DFT results

crystal	symmetry	theory	remark	formation energy per atom [eV/atom]	measured
Ga2H2IBr3	P3m1	SG4	doubtful: it includes the strain energy of another functional's geometry	-0.1	-
Ag4CaP2	R-3m	TM	-	-0.3	-
TiMoC2	R3m	mBEEF	-	-0.5	-
CsLiPdF6	P312	DFT-HSE06	doubtful: it includes the strain energy of another functional's geometry	-2.2	-
Ga3AlN2P2	Amm2	DFT-HSE06	-	-0.4	-
Mg3Al3Sb3SO2	Cm	DFT-r2SCAN	doubtful: the cell's symmetry or starting geometry may have kept it from a lower structure	-1.1	-
Ba2GeTe4	P21/m	DFT-PBEsol	-	-1.0	-
TiPt2S2Se4	P3m1	optB88-vdW	doubtful: it includes the strain energy of another functional's geometry	-0.7	-
HgAg2I4	I-42m	DFT (LDA)	doubtful: it includes the strain energy of another functional's geometry	-0.5	-
Li2GeO3	Cc	DFT (LDA)	doubtful: it includes the strain energy of another functional's geometry	-2.2	-
ordered K0.5Na0.5CsSe	P4mm	DFT (LDA)	doubtful: it includes the strain energy of another functional's geometry	-0.9	-
RuNbCN	Amm2	DFT-PBEsol	-	-0.2	-
AgCuGa2Te2S2	C2	DFT-HSE06	-	-0.5	-
TaTiNb4Si4	P4/m	r²SCAN+D3(BJ)	-	-0.8	-
Sr2SnTe3	Immm	DFT-r2SCAN	-	-1.4	-
V2Pt3Pd	Pmm2	r²SCAN+rVV10	doubtful: it includes the strain energy of another functional's geometry	-0.5	-
ZrSn3TeSe7	Pm	DFT-HSE06	doubtful: it includes the strain energy of another functional's geometry	-0.5	-
Pd2In3	P-3m1	rVV10	-	-0.4	formation enthalpy -276.1 kJ/mol, or -0.5724 eV/atom (powder, 320 K, tin solution calorimetry)
Ti2Pt	I4/mmm	DFT-PBEsol	-	-0.7	-
BaZnGa3	I-4m2	r²SCAN+D4+SOC	-	-0.4	-
La4Ga2O	I4/mmm	BLYP	-	-1.2	-
Zn3Se2Te	C222	DFT (LDA)	doubtful: it includes the strain energy of another functional's geometry	-0.5	-
ordered TiCuSiAs0.5P0.5	P4mm	LAK	-	-0.5	-
MgCo2B2	I4/mmm	DFT (LDA)	-	-0.4	-